Simulation summary

* CrAs [Pnma]: HSEsol volume 16.4 Å3/atom; vs measured: volume = 15.57 Å³/atom (diffraction)
* alpha-Mn₃O₄: BEEF-vdW formation energy from the elements -1.75 eV per atom; vs measured: formation enthalpy = -1386 kJ/mol, or -2.052 eV/atom (298 K)
* LaFe4Sb12 [Im-3]: r²SCAN+D4 formation energy from the elements -0.16 eV per atom
* Tm₂CdS₄ [Fd3̄m]: PBE formation energy from the elements -1.69 eV per atom
* fluorite EuF₂: HSE06+D3 lattice parameter a 5.801 Å; vs measured: a = 5.84 Å (powder diffraction)
* Ti2SnC MAX phase [P63/mmc]: r²SCAN+rVV10 C33 288 GPa, C44 106 GPa, C66 99.3 GPa
* ZnB₁₂O₁₄(OH)₁₀ [P2₁/c]: r²SCAN+D4 volume 8.8 Å3/atom; vs measured: volume = 8.94 Å³/atom (296 K, diffraction)
* Ca₃Ga₃TaSi₂O₁₄ [P321]: PBE+D3 lattice parameter a 8.129 Å, unit cell dimension c 4.996 Å; vs measured: a = 8.112, c = 4.986 Å (diffraction)
* rock-salt AgF: r2SCAN formation energy from the elements -1.15 eV per atom; vs measured: formation enthalpy = -204.6 kJ/mol (rock salt (B1), 298.15 K)
* B27 FeB: rVV10 lattice parameter a 5.434 Å, length of lattice vector b 2.947 Å, unit cell dimension c 4.007 Å; vs measured: a = 5.51, b = 2.95, c = 4.06 Å (powder, room-temperature XRD, on the paper's own axes)
* GdPt₂ [Fd3̄m]: PBE+D3 lattice parameter a 7.634 Å; vs measured: a = 7.634 Å (diffraction)
* Ba₆SbB₃S₁₂ [P2₁/c], cell and ions relaxed in r2SCAN+rVV10: r²SCAN+rVV10 with independent particles and HSE06's gap, where absorption reaches 1 per μm computed E_g^opt 3.44 eV